{"compound": "MnCo2Ge", "space_group": "Fm-3m", "system": "+1.6% biaxial strain in the (001) plane", "method": "BLYP", "calculated E_g [eV]": 0.00, "experimental value": "unstrained MnCo2Ge (L21 Heusler, Fm-3m): band gap 0 eV (metallic, no gap)"}
{"compound": "tetragonal Ta8Ru3Zn", "space_group": "P4/mmm, No. 123", "method": "HISS+SOC", "calculated E_g [eV]": 0.00}